{"compound": "tetragonal Ti2Cd", "space_group": "#139", "method": "DFT-PBE", "DOS within ~0.2 eV of EF [states/eV per atom]": 0.660}
{"compound": "D022 vanadium trialuminide", "system": "uniaxially strained by -2.4% along [110], zero transverse strain", "method": "DFT (r2SCAN)", "remark": "doubtful", "DOS within ~0.2 eV of EF [states/eV per atom]": 0.151}
{"compound": "AuCu3-type YIn3", "space_group": "#221", "system": "under biaxial strain of +1% in the (001) plane, other dimensions fixed", "method": "PBE+SOC", "DOS within ~0.2 eV of EF [states/eV per atom]": 0.451, "average Fermi velocity [10⁵ m/s]": 7.034}
{"compound": "rock-salt TaC", "space_group": "Fm-3m", "system": "at 16 GPa", "method": "DFT (LDA)", "DOS within ~0.2 eV of EF [states/eV per atom]": 0.295, "average Fermi velocity [10⁵ m/s]": 9.957}
{"compound": "orthorhombic ordered Ga0.5In0.5Sb", "space_group": "#21", "method": "DFT-PBEsol", "DOS within ~0.2 eV of EF [states/eV per atom]": 0.384, "average Fermi velocity [10⁵ m/s]": 10.84, "modulus of rigidity (Hill average) [GPa]": 16.56, "Young's modulus (Voigt–Reuss–Hill average) [GPa]": 45.34, "unscreened plasma energy averaged over polarisation directions [eV]": 7.638, "bulk resistivity × MFP, directional mean [10⁻¹⁶ Ω m²]": 10.68}
{"compound": "B33 nitinol", "space_group": "#63", "method": "PBEsol+SOC", "DOS within ~0.2 eV of EF [states/eV per atom]": 0.664, "average Fermi velocity [10⁵ m/s]": 2.123}
{"compound": "B1 hafnium nitride", "system": "under 5 GPa", "experiment": "HfN (Fm-3m): plasma energy = 7.3 eV (film, 295 K, Drude-Lorentz fit to published optical spectra)", "method": "DFT-PBEsol", "DOS within ~0.2 eV of EF [states/eV per atom]": 0.295, "average Fermi velocity [10⁵ m/s]": 11.21, "unscreened plasma energy averaged over polarisation directions [eV]": 9.437, "bulk resistivity × MFP, directional mean [10⁻¹⁶ Ω m²]": 6.433}
{"compound": "antifluorite magnesium stannide", "space_group": "#225", "method": "DFT-PBE", "remark": "doubtful", "DOS within ~0.2 eV of EF [states/eV per atom]": 0.090}
{"compound": "tetragonal RuIrSi2", "space_group": "#123", "system": "cell parameters taken from RuCoSi2", "method": "DFT (r2SCAN)", "DOS within ~0.2 eV of EF [states/eV per atom]": 0.563, "average Fermi velocity [10⁵ m/s]": 3.963}
{"compound": "gold (Au)", "system": "biaxially strained by +3% in the (110) plane", "experiment": "unstrained Au (Fm-3m): plasma energy = 9.01 eV (unscreened Drude value)", "method": "DFT (r2SCAN)", "DOS within ~0.2 eV of EF [states/eV per atom]": 0.272, "average Fermi velocity [10⁵ m/s]": 14.25, "unscreened plasma energy averaged over polarisation directions [eV]": 9.047, "bulk resistivity × MFP, directional mean [10⁻¹⁶ Ω m²]": 8.643, "average of the two in-plane principal stresses (tension taken as positive) [GPa]": 4.637}
{"compound": "Ru2IrNi", "space_group": "P3m1", "method": "DFT-PBEsol", "DOS within ~0.2 eV of EF [states/eV per atom]": 1.000, "average Fermi velocity [10⁵ m/s]": 3.948, "modulus of rigidity (Hill average) [GPa]": 153.4, "Young's modulus (Voigt–Reuss–Hill average) [GPa]": 396.9, "elastic stiffness coefficient c11 [GPa]": 574.5, "elastic stiffness coefficient c12 [GPa]": 200.4}
{"compound": "tetragonal ordered Hf0.5Zr0.5B", "space_group": "#123", "method": "DFT-PBEsol", "DOS within ~0.2 eV of EF [states/eV per atom]": 0.552, "average Fermi velocity [10⁵ m/s]": 6.616, "unscreened plasma energy averaged over polarisation directions [eV]": 6.926, "unscreened plasma energy in the basal plane [eV]": 6.926, "c-axis Drude plasma frequency [eV]": 6.926, "bulk resistivity × MFP, directional mean [10⁻¹⁶ Ω m²]": 7.120}
{"compound": "hexagonal IrAg", "space_group": "#187", "method": "DFT-PBEsol", "DOS within ~0.2 eV of EF [states/eV per atom]": 1.153, "average Fermi velocity [10⁵ m/s]": 3.260, "unscreened plasma energy averaged over polarisation directions [eV]": 6.112, "unscreened plasma energy in the basal plane [eV]": 7.143, "c-axis Drude plasma frequency [eV]": 3.169, "bulk resistivity × MFP, directional mean [10⁻¹⁶ Ω m²]": 7.491}
{"compound": "trigonal PtCuAl3", "space_group": "#156", "system": "cell parameters taken from CoCuAl3", "method": "DFT (r2SCAN)", "DOS within ~0.2 eV of EF [states/eV per atom]": 0.182, "unscreened plasma energy averaged over polarisation directions [eV]": 5.662, "unscreened plasma energy in the basal plane [eV]": 5.942, "c-axis Drude plasma frequency [eV]": 5.056, "bulk resistivity × MFP, directional mean [10⁻¹⁶ Ω m²]": 15.37, "ρ0λ within the basal plane [10⁻¹⁶ Ω m²]": 14.08}
{"compound": "anti-NiAs-type niobium nitride", "system": "biaxially strained by -2.4% in the (0001) plane", "method": "DFT-PBE", "DOS within ~0.2 eV of EF [states/eV per atom]": 0.174, "average Fermi velocity [10⁵ m/s]": 4.686}
{"compound": "Mo", "space_group": "Im-3m", "system": "+1.5% shear strain between [110] and [001]", "experiment": "Mo (Im-3m): product of resistivity and mean free path = 7.7 10⁻¹⁶ Ω m² (film, 295 K, by Fuchs' model, Fuchs-Sondheimer fit of resistivity against thickness); unstrained Mo (Im-3m): plasma energy = 7.5 eV", "method": "RPBE", "DOS within ~0.2 eV of EF [states/eV per atom]": 0.629, "average Fermi velocity [10⁵ m/s]": 7.760, "unscreened plasma energy averaged over polarisation directions [eV]": 8.443, "bulk resistivity × MFP, directional mean [10⁻¹⁶ Ω m²]": 6.141, "E_strained − E_unstrained [meV/atom]": 1.282, "shear stress [GPa]": 1.601}
{"compound": "rock-salt boron phosphide", "method": "MS2", "DOS within ~0.2 eV of EF [states/eV per atom]": 0.362, "average Fermi velocity [10⁵ m/s]": 11.11, "energy difference ΔE with respect to the wurtzite phase [meV/atom]": 1273}
{"compound": "Li2PdIn", "space_group": "F-43m", "method": "rev-vdW-DF2", "DOS within ~0.2 eV of EF [states/eV per atom]": 0.378, "average Fermi velocity [10⁵ m/s]": 8.750}
{"compound": "tetragonal ZrVSi2", "space_group": "#123", "method": "DFT (r2SCAN)", "DOS within ~0.2 eV of EF [states/eV per atom]": 0.732, "average Fermi velocity [10⁵ m/s]": 3.181}
{"compound": "rock-salt lanthanum phosphide", "space_group": "#225", "system": "under 4 GPa", "method": "DFT-PBEsol", "DOS within ~0.2 eV of EF [states/eV per atom]": 0.147, "modulus of rigidity (Hill average) [GPa]": 49.14, "Young's modulus (Voigt–Reuss–Hill average) [GPa]": 125.4, "elastic stiffness coefficient c11 [GPa]": 218.7, "elastic stiffness coefficient c12 [GPa]": 30.31, "elastic stiffness coefficient c44 [GPa]": 30.79}
{"compound": "hexagonal yttrium disilicide", "method": "DFT (LDA)", "DOS within ~0.2 eV of EF [states/eV per atom]": 0.603}
{"compound": "Hf2MoC2N", "space_group": "I4mm", "method": "DFT-PBEsol", "DOS within ~0.2 eV of EF [states/eV per atom]": 0.349, "modulus of rigidity (Hill average) [GPa]": 183.9, "Young's modulus (Voigt–Reuss–Hill average) [GPa]": 455.6, "elastic stiffness coefficient c11 [GPa]": 558.5, "elastic stiffness coefficient c12 [GPa]": 245.7, "elastic stiffness coefficient c13 [GPa]": 108.6}
{"compound": "trigonal BV2", "space_group": "#164", "method": "LDA (VWN)", "DOS within ~0.2 eV of EF [states/eV per atom]": 0.767, "average Fermi velocity [10⁵ m/s]": 3.091}
{"compound": "L12 ScIn3", "method": "LDA (VWN)", "DOS within ~0.2 eV of EF [states/eV per atom]": 0.490}